PBEsol gives RhCu5 in P4/mmm a density of states within about 0.2 eV of the Fermi level of 0.677 states/eV per atom.

WC predicts that HfNiGe in P63mc has a density of states within about 0.2 eV of the Fermi level of 0.244 states/eV per atom.

PBEsol gives the Ba2NiZn(11-20) surface in R3m (4.3-Å-thick slab) a density of states within about 0.2 eV of the Fermi level of 0.540 states/eV per atom.

HSE12s gives the (010) surface of Zr2TiC2 in C2/m (7.0 Å film) a density of states within about 0.2 eV of the Fermi level of 0.421 states/eV per atom.

PBEsol gives Y2Ni2Sn in P4/mbm a density of states within about 0.2 eV of the Fermi level of 0.635 states/eV per atom.

PBEsol predicts that the Nb2Cu(1 0 1) surface in I4/mcm (5.7-Å-thick slab) has a density of states within about 0.2 eV of the Fermi level of 1.227 states/eV per atom.

Experiment gives Ti2V2C3N (alloy, Fm-3m) a Young's modulus of 450 GPa (sound velocity). PBEsol predicts that Ti2V2C3N in R-3m has a density of states within about 0.2 eV of the Fermi level of 0.438 states/eV per atom, a shear modulus (Hill average) of 212.2 GPa, a Young's modulus (Hill average) of 517.0 GPa, an elastic constant C11 of 578.9 GPa, an elastic constant C12 of 148.6 GPa and an elastic constant C13 of 188.1 GPa.

rev-vdW-DF2 predicts that the VRh(1 0 1) surface in P4/mmm (4.3-Å-thick slab) (remark: doubtful: the cells may differ in a second way, such as a distortion that only some of them made, so their differences needn't come from the stated change) has a density of states within about 0.2 eV of the Fermi level of 1.774 states/eV per atom.